DFT results

Formula	Space group	System	Functional	Remark	Result	experiment
Rh2Pt	Fddd, orthorhombic	-	PBEsol	-	density 15.84 g/cm³; states at Fermi level 1.56 per eV per atom	-
TiFeBeSi	F-43m, cubic	-	r2SCAN	-	magnetic moment 0.00 μB per atom	-
LiFe2F7	I212121	-	r²SCAN+U	-	largest atomic moment 4.08 μB; magnetisation 0.00 T; lead of parallel spins over the best other order -72 meV per magnetic atom	-
NiMnTeO6	P4_2nm, tetragonal	-	a test of r²SCAN+U's magnetic order (no splitting calculated)	-	mean altermagnetic splitting in HSE06 0.000 eV	-
MnS2	Pnnm, orthorhombic	-	PBE	-	largest atomic moment 1.21 μB; magnetisation 0.00 T; size of the spin polarisation at Fermi level 0.0 %; lead of parallel spins over the best other order -29 meV per magnetic atom	MnS2 (Pa-3): ordered moment 5 μB (for Mn, 4.2 K)
CaCo2O4	Pmmn, orthorhombic	-	r²SCAN+U	-	magnetic moment 0.00 μB per atom	-
VWC2	P6_3/mmc, hexagonal	-	r2SCAN	-	density 10.78 g/cm³; energy above competing phases 169 meV/atom; cohesive energy 7.19 eV/atom; states at Fermi level 0.21 per eV per atom	-
Bi2CoHfO6	Pc, monoclinic	-	r²SCAN+U	-	formation energy -2.05 eV per atom	-
Li2AlCrO4	P2/m	double counting: following, kelvin: 600	PBEsol+DMFT at 600 K, paramagnetic	-	gap of the paramagnet by DMFT 2.7 eV; paramagnet's largest lasting local moment along one axis by DMFT 2.9 μB; largest instantaneous local moment along one axis by DMFT 3.05 μB	-
Ni3O4	C2/m	-	r²SCAN+U	-	largest atomic moment 1.68 μB; magnetisation 0.00 T; size of the spin polarisation at Fermi level 100 %; lead of parallel spins over the best other order -40 meV per magnetic atom	-
K3Cu3P2	R-3m, rhombohedral	-	r²SCAN+rVV10	-	volume 22.6 Å³ per atom	volume 23.53 Å³/atom (diffraction)
Tl2Cu3O4	C2/m, monoclinic	-	r²SCAN+rVV10	-	largest atomic moment 0.61 μB; magnetisation 0.00 T; lead of parallel spins over the best other order -41 meV per magnetic atom	-
Rb2NaMoF6	Fm-3m, cubic	-	r2SCAN	-	magnetic moment 0.00 μB per atom	-
V7B6S6	P-31m, trigonal	-	PBE	-	volume 11.8 Å³ per atom	-
Mg3Ni4O8	C2/m, monoclinic	-	r²SCAN+U	-	largest atomic moment 1.70 μB	-
Rb2KCoF6	P4/m	-	r²SCAN+U	the magnetic order is undecided	magnetisation 0.00 T; lead of parallel spins over the best other order 0.0 meV per magnetic atom	-